DFT results

In experiments on YAsO4 (I41/amd), a = 7.039, c = 6.272 Å (chernovite, single crystal).
Q: What does DFT (r2SCAN) give for zircon-type yttrium orthoarsenate (space group I41/amd, #141)?
A: The lattice constant a is 7.065 Å and the c-axis lattice parameter is 6.303 Å.

As measured, MgTi2O5 (Cmcm) has a = 3.745, b = 9.749, c = 9.991 Å (powder XRD, on the paper's own axes).
Task: estimate the revTPSS result for karrooite (MgTi2O5) (space group Cmcm).
Answer: lattice constant a 3.754 Å, cell length b 9.752 Å and c-axis lattice parameter 10.035 Å

Task: estimate the rev-vdW-DF2 result for Sn2RbBr5 (space group I4/mcm, #140).
Answer: atomic volume 32 Å3/atom

Task: estimate the DFT (r2SCAN) result for Cd2SiO4 (space group Fddd).
Answer: ΔEf -2.1 eV/atom

Task: estimate the PBE+D3 result for alpha-manganous sulfate (remark: D3 may have made this false).
Answer: calculated band gap 2.3 eV

As measured, ZnMoO4 (P-1) has a volume of 14.27 Å³/atom (diffraction).
Q: What does r2SCAN+D4 give for α-zinc molybdenum oxide?
A: The atomic volume is 14 Å3/atom.

Task: estimate the SCAN result for Pt (space group Fm-3m).
Answer: net spin moment 0.3 μB per atom

As measured, CuO (C2/c) has an ordered moment of 0.64 μB (for Cu).
Task: estimate the optB88-vdW result for monoclinic copper monoxide (space group C2/c, #15).
Answer: Cu spin magnetic moment ms 0.00 μB

Experimentally, Ni3V2O8 (Cmce) has a volume of 10.65 Å³/atom (diffraction).
Q: What does vdW-DF-cx give for kagome-staircase nickel orthovanadate?
A: The atomic volume is 10 Å3/atom.

Experimentally, HgCr2Se4 (Fd-3m) has an ordered moment of 3 μB (for Cr, 2 K, saturation magnetization per Cr ion).
Task: estimate the DFT-PBEsol result for HgCr2Se4 (mercury chromium selenide) (space group Fd-3m, #227).
Answer: Cr spin magnetic moment ms 2.78 μB

Experiment gives CuSe3Br (Pmna) a = 14.363, b = 4.488, c = 7.696 Å (diffraction, on the paper's own axes).
Q: What does OFR2 give for CuSe3Br (space group Pmna, #53)?
A: The lattice constant a is 14.281 Å, the cell length b is 4.665 Å and the c-axis lattice parameter is 7.504 Å.

When Rb(H2SeO3)(HSeO3) (P212121) is measured, the optical gap is 4.84 eV (single crystal, 293 K, optical absorption edge).
Q: What does B3LYP give for Rb(H2SeO3)(HSeO3) (space group P212121)?
A: The calculated band gap is 6.0 eV.

Task: estimate the HSEsol result for antifluorite diberyllium carbide.
Answer: calculated band gap 1.9 eV

When HfB2 (P6/mmm) is measured, a = 3.139, c = 3.473 Å (AlB2 type).
Task: estimate the hybrid DFT (HSE06) result for AlB2-type hafnium diboride.
Answer: lattice constant a 3.136 Å and c-axis lattice parameter 3.455 Å

As measured, Ga2Se3 (Cc) has a volume of 24.56 Å³/atom (diffraction).
Q: What does BEEF-vdW give for β-gallium sesquiselenide?
A: The atomic volume is 27 Å3/atom.

Q: What does optB88-vdW give for CsCu2I3 (space group Cmcm)?
A: The ΔEf is -0.7 eV/atom.

Experimentally, BaTiO3 (P4mm) has a band gap of 3.4 eV.
Task: estimate the hybrid DFT (HSE06) result for tetragonal BaTiO3 (space group P4mm).
Answer: calculated band gap 3.4 eV

In experiments on HgGdCsSe3 (Cmcm), a = 4.276, b = 15.877, c = 11.114 Å (153 K, diffraction, on the paper's own axes).
Task: estimate the rev-vdW-DF2 result for HgGdCsSe3 (space group Cmcm, #63).
Answer: lattice constant a 4.288 Å, cell length b 15.830 Å and c-axis lattice parameter 11.101 Å

Task: estimate the PBE+D3 result for SmK3As2S8 (space group C2/c, #15).
Answer: lattice constant a 10.315 Å, cell length b 18.528 Å, c-axis lattice parameter 8.780 Å and lattice angle β 116.65 degrees

Task: estimate the vdW-DF2 result for GaBa2Se4 (space group P21/c, #14).
Answer: ΔEf -1.5 eV/atom

In the lab, CdS (P63mc) shows a volume of 25.12 Å³/atom (diffraction).
Task: estimate the r2SCAN+D4 result for wurtzite cadmium monosulfide (space group P63mc, #186).
Answer: atomic volume 25 Å3/atom

Experimentally, NbN (Fm-3m) has a bulk modulus of 292 GPa (single crystal, from measured single-crystal elastic constants).
Task: estimate the SCAN result for cubic niobium(III) nitride.
Answer: bulk modulus B 327 GPa

In experiments on LiI (Fm-3m), the electronic permittivity is 3.8 (tabulated).
Q: What does HSE06+D3 give for rock-salt lithium iodide?
A: The optical permittivity ε_opt is 4.13.

As measured, Bi2O5Se (Aem2) has a volume of 15.91 Å³/atom (293 K, diffraction).
Q: What does hybrid DFT (HSE06) give for alpha-Bi2O5Se?
A: The atomic volume is 17 Å3/atom.

Experiment gives SrMoO4 (I41/a) a longitudinal speed of sound of 5.079 km/s (Hill average from single-crystal elastic constants, ultrasonic pulse), a transverse speed of sound of 2.712 km/s (Hill average from single-crystal elastic constants, ultrasonic pulse) and a Debye temperature of 252 K (scheelite, from elastic constants).
Task: estimate the DFT-PBEsol result for scheelite-type strontium molybdate(VI).
Answer: longitudinal elastic wave velocity 4.94 km/s, vT 2.65 km/s and Debye temperature (ΘD) 361 K

Experimentally, AlTa2 (P42/mnm) has a formation enthalpy of -34.2 kJ/mol (298 K, Knudsen effusion mass spectrometry).
Task: estimate the revTPSS result for sigma-AlTa2 (space group P42/mnm, #136).
Answer: ΔEf -0.2 eV/atom

Task: estimate the r2SCAN+rVV10, corrected for spin-orbit coupling result for Ag2KSbS3 (space group P-1, #2).
Answer: ΔEf -0.5 eV/atom

Q: What does rev-vdW-DF2 give for WOF4 (tungsten(VI) oxytetrafluoride) (space group P-1, #2)?
A: The lattice constant a is 5.119 Å, the cell length b is 8.693 Å, the c-axis lattice parameter is 8.722 Å, the unit-cell parameter α is 112.39 degrees, the lattice angle β is 93.45 degrees and the γ is 93.61 degrees.

In experiments on VOCl (Pmmn), the band gap is 2.0 eV.
Task: estimate the HSEsol result for VOCl (vanadium oxymonochloride) (space group Pmmn, #59).
Answer: calculated lowest direct bandgap 2.93 eV

Q: What does revPBE+D3 give for CsCl-type RhGd?
A: The Gd spin magnetic moment ms is 6.95 μB and the Rh spin magnetic moment ms is 0.08 μB.

Q: What does DFT-PBE give for CdI2-type manganous iodide (remark: in its own antiferromagnetic order)?
A: The net spin moment is 0.0 μB per atom.

Measurements on TbB2 (P6/mmm) find a = 3.29, c = 3.878 Å (AlB2 type).
Task: estimate the BLYP result for AlB2-type terbium diboride.
Answer: lattice constant a 3.329 Å and c-axis lattice parameter 3.964 Å